Simulation summary

When the (110) facet of chalcopyrite Sb$_{2}$SiZn (12.8 Å thick) is calculated with hybrid DFT (HSE06), the computed lowest direct bandgap is 1.111 eV.

When CoS2Cl2 (C2/m) is calculated with HISS, the computed lowest direct bandgap is 2.075 eV.

We ran DFT (LDA) on the (110) facet of ordered Zr$_{0.5}$Ti$_{0.5}$O$_{2}$ (I4$_{1}$md) (4.7 Å thick) and found that its computed lowest direct bandgap is 3.708 eV. In experiments on bulk Zr0.5Ti0.5O2 (alloy, Pbcn), the band gap is 3.65 eV (diffuse reflectance at room temperature).

When the (001) facet of pseudobrookite O$_{5}$Sc$_{2}$Ti (5.0 Å thick) is calculated with HSE03, the computed lowest direct bandgap is 4.658 eV.

When Zn2OSe (I-42d) is calculated with HSE12, the computed lowest direct bandgap is 2.144 eV.

When the (001) facet of HgRbSbSe$_{3}$ (P2$_{1}$/c) (4.2 Å thick) is calculated with PBEsol+D3, the computed lowest direct bandgap is 1.143 eV.

We ran TASK on the (100) facet of orthorhombic N$_{2}$SnZn (Pna2$_{1}$) (8.8 Å thick) and found that its computed lowest direct bandgap is 0.461 eV.

We ran DFT-PBEsol on the (010) facet of N$_{2}$TiZn (Pna2$_{1}$) (16.2 Å thick) and found that its computed lowest direct bandgap is 2.166 eV.